According to PBEsol, TiTa2Mo (Fm-3m, No. 225) has an elastic stiffness constant C44 of 61.28 GPa, a Drude plasma energy ħω_p averaged over directions of 7.748 eV, an orientation-averaged ρλ product of 4.330 10⁻¹⁶ Ω m², a Poisson's ratio (Hill) of 0.360, a polycrystalline longitudinal sound velocity of 4.725 km s⁻¹ and a S-wave velocity of the polycrystalline material of 2.212 km s⁻¹. At the HSE06 level, Pd2AlSn3 (Pn-3m, No. 224) shows an atomic volume of 21.1 Å^3/atom. At the PET-OMat-S (machine-learned potential) level, PdCu3 (Cmcm, No. 63) shows an atomic volume of 12.8 Å^3/atom. When PdCu3 (P4/mmm) is measured, the volume is 12.50 Å³/atom (diffraction). At the r2SCAN level, Sc3NiAu2 (P4/mmm) shows a formation energy from the elements of -0.73 eV per atom. At the SevenNet-0 (machine-learned potential) level, Ga3B2P5 (Imm2, No. 44) shows an atomic volume of 16.6 Å^3/atom. According to mBEEF, Mg2YSi2 (P4/mmm) (+0.8% biaxial strain in the (001) plane) has a D(E) averaged from about 0.2 eV below to about 0.2 eV above E_F of 0.286 states/eV per atom, an elastic strain energy of 1.256 meV/atom and a mean in-plane stress σ_∥ (positive = tensile) of 1.378 GPa. According to MACE-MPA-0 (machine-learned potential), Ba4O3 (P-43m, No. 215) ((111) plane strained biaxially by +2.4%) has an elastic strain energy of 4.640 meV/atom and a mean in-plane stress σ_∥ (positive = tensile) of 0.889 GPa. At the PBEsol level, Cd2Hg2SeS2Te (Pm) (+2% uniaxial strain along [010], other dimensions held) (remark: without LO-TO splitting) shows a highest optical phonon frequency at Γ of 254 cm-1. According to SevenNet-0 (machine-learned potential), Ba4As2BrI (R-3m, No. 166) has a shear modulus (VRH average) of 11.75 GPa, a Hill Young's modulus E_H of 30.22 GPa, an elastic stiffness constant C11 of 42.61 GPa, an elastic stiffness constant C12 of 13.98 GPa, an elastic stiffness constant C13 of 17.08 GPa and an elastic stiffness constant C33 of 31.34 GPa. At the PBEsol level, V3TaRu2 (P4/mmm, No. 123) (remark: without LO-TO splitting) shows a highest optical phonon frequency at Γ of 289 cm-1. According to PBEsol, AgPbTeF (P4/nmm, No. 129) has a calculated band gap E_g of 0.81 eV. According to r2SCAN, NbTa (Cmmm, No. 65) (at the lattice parameters of NbMo) has a D(E) averaged from about 0.2 eV below to about 0.2 eV above E_F of 1.252 states/eV per atom, an average electron speed at the Fermi level of 5.890 10⁵ m/s, a Drude plasma energy ħω_p averaged over directions of 9.390 eV and an orientation-averaged ρλ product of 4.015 10⁻¹⁶ Ω m². According to PBEsol, AgCu5 (P4/mmm) (-0.75% uniaxial strain along [110]) has a min. optical phonon freq. at Γ (imag. as negative) of 79.79 cm-1. According to PET-OMat-S (machine-learned potential), NbMo5W2 (P-4m2, No. 115) has an atomic volume of 16.5 Å^3/atom. At the r2SCAN level, LaNiZnGa (R3m) shows an atomic volume of 19.8 Å^3/atom. At the r2SCAN level, Ta2Mo3 (R-3m, No. 166) shows an atomic volume of 16.5 Å^3/atom.